## InAl$_2$As$_3$ [Cc, monoclinic]
HLE16 results
calculated VBM–CBM gap: 1.45 eV

## ScSiIO$_6$ [P312, trigonal]
DFT-PBEsol results
median of the optical transition energies: 4.500 eV

## MnNi$_5$ [P$\bar{6}$2m, hexagonal], (0001) biaxial strain, ε = -2.25%
HSE12s results
DOS within ~0.2 eV of E$_F$: 0.324 states/eV per atom
spin polarization near E$_F$: -36.31 %
max. atomic spin moment m$_s$: 4.302 μB

## CoPt$_5$Zn$_4$ [P4/mmm, tetragonal], (001) biaxial strain, ε = +0.5%
DFT-r2SCAN results
strain along the (001) plane normal: -0.630 %

## simple cubic Si, (001) biaxial strain, ε = +1.5%
AM05 results
remark: doubtful: the k-mesh, or the interpolation on it, may be too coarse
volume: 16.2 Å^3/atom
lab value: unstrained Si (Fd-3m): volume 20.02 Å³/atom (298 K, diffraction)

## UAu$_2$Si$_2$ [P4/nmm, tetragonal]
DFT-HSE06 results
remark: not the ground state
DOS within ~0.2 eV of E$_F$: 0.248 states/eV per atom
spin polarization near E$_F$: 10.36 %
max. atomic spin moment m$_s$: 2.764 μB
lab value: UAu2Si2 (tetragonal ThCr2Si2 type, I4/mmm): ordered moment 0.9 μB (single crystal, for U, 2 K, single-crystal neutron diffraction with bulk magnetization)

## SrC$_4$O$_4$ [I4$_1$/amd, tetragonal], with the lattice vectors of CaC$_4$O$_4$
DFT-HSE06 results
calculated VBM–CBM gap: 5.44 eV

## Cr3In [Pm-3n]
BEEF-vdW results
remark: doubtful: the cell is unstable against strain in DFT
bulk modulus K: 185 GPa